Simulation summary

Within LDA, a (11-20) slab of ZrMoN2 (P-6m2, #187) (t_film = 6.0 Å) is found to have a theoretical band gap of 0.0 eV.
A film with its surfaces parallel to the (001) planes of PbSe (~9 Å thick) was studied in HSE06, where its theoretical band gap equals 1.3 eV.
A 2D sheet of ordered GaSe0.5S0.5 was studied in r2SCAN, where its theoretical band gap equals 2.6 eV.
ZnCdSnO4 (Pmc2_1, #26) was studied in HSE06@PBE, where its theoretical band gap equals 2.4 eV.
Experiment gives MgTi2O5 (Cmcm) a band gap of 3.4 eV (pseudobrookite). Within LDA, karrooite (MgTi2O5) (Cmcm, #63) is found to have a theoretical band gap of 2.7 eV.
Within HSE06, a 2D sheet of HfSnS2Se2 (P2/m, #10) (layer count 1) (remark: doubtful: so small a gap may close between the k-points) is found to have a theoretical band gap of 0.1 eV.
Within HSE06@PBE, Bi4Sb4Se3S3Te6 (Pm) is found to have a theoretical band gap of 0.4 eV.
As measured, ThAl3 (P63/mmc) has a band gap of 0 eV (a metal, no gap). ThAl3 (P6_3/mmc, #194) was studied in LDA, where its theoretical band gap equals 0.0 eV.
In experiments on bulk EuTe (Fm-3m), the optical gap is 2.0 eV (4f-5d edge, optical spectroscopy). A (001) slab of EuTe (Fm-3m, #225) (t_film = 6.4 Å) was studied in PBEsol, where its theoretical band gap equals 0.0 eV.
Within PBEsol, the (010) surface of TaPtAl2 (Pmc21) (17.0 Å film) is found to have a theoretical band gap of 0.0 eV.
A (11-20) slab of Ga2NP (P3m1, #156) (t_film = 5.3 Å) was studied in PBEsol, where its theoretical band gap equals 1.0 eV.
Experiment gives GaP (P63mc) a band gap of 2.19 eV (nanostructure, film, 10 K, photoluminescence excitation). The (11-20) surface of wurtzite GaP (P63mc) (7.8 Å film) was studied in PBEsol, where its theoretical band gap equals 1.7 eV.
Within WC, a (010) slab of PtPdSi2 (Pmc2_1, #26) (t_film = 6.0 Å) is found to have a theoretical band gap of 0.0 eV.
Within PBEsol, BaSrTiSnO6 (Pmmm, #47) is found to have a theoretical band gap of 2.7 eV.
Pb4S3Te (C2/m) was studied in PBE, where its theoretical band gap equals 0.6 eV.
As measured, ZrSiO4 (body-centred tetragonal, I41/amd) has a band gap of 6.5 eV (approximate). Within r2SCAN, ZrSiO4 (C2, #5) is found to have a theoretical band gap of 5.4 eV.
Within LDA, ScGaAl2N4 (P2/m) is found to have a theoretical band gap of 1.3 eV.
A (010) slab of SnGe2Te3 (Cm, #8) (t_film = 6.5 Å) was studied in TPSS, where its theoretical band gap equals 0.6 eV.
A (100) slab of Ti3NbN4 (I4/mmm, #139) (t_film = 6.4 Å) was studied in PBE, where its theoretical band gap equals 0.0 eV.
WMo3Se2Te6 (Pm) was studied in SCAN, where its theoretical band gap equals 0.9 eV.
Within HSE06@PBE, AgP2 (P2_1/c, #14) is found to have a theoretical band gap of 1.3 eV.
Rb2PbSnCl6 (P4/m, #83) was studied in HSE06@PBE, where its theoretical band gap equals 2.1 eV.
KNaTeO3 (P3, #143) was studied in PBEsol, where its theoretical band gap equals 3.4 eV.
Within PW91, a film with its surfaces parallel to the (0001) planes of Ba3GaN3 (about 8 Å thick, orientation given in the ordered crystal's axes, with indium in place of the outermost gallium) is found to have a theoretical band gap of 0.7 eV.
Within LDA, the (010) surface of Mg5ZnO6 (Cmmm) (12.7 Å film) is found to have a theoretical band gap of 2.7 eV.
A (11-20) slab of ordered ScTa0.5Nb0.5N2 (P-6m2, #187) (t_film = 7.7 Å) was studied in PBE, where its theoretical band gap equals 0.0 eV.
Cd2Mg5Zn3Te10 (Pm) was studied in HSE06@PBE, where its theoretical band gap equals 2.2 eV.
The (110) surface of BaCuInH6 (F-43m) (8.1 Å film) was studied in PBE, where its theoretical band gap equals 0.0 eV.
A 2D sheet of Sc2SeTe2 (R-3m, #166) (3 monolayers) was studied in LDA, where its theoretical band gap equals 0.0 eV.
In the lab, RbYS2 (R-3m) shows a band gap of 4.04 eV (doped, band edge in photoluminescence excitation). RbYS2 (R-3m, #166) was studied in HSE06@PBE, where its theoretical band gap equals 3.4 eV.
Ge2BiSbTe5 (Cm) was studied in HSE06@PBE, where its theoretical band gap equals 0.5 eV.
Within HSE06, a (100) slab of ordered HgSe0.8Te0.2 (I-4m2, #119) (t_film = 8.8 Å) is found to have a theoretical band gap of 1.2 eV.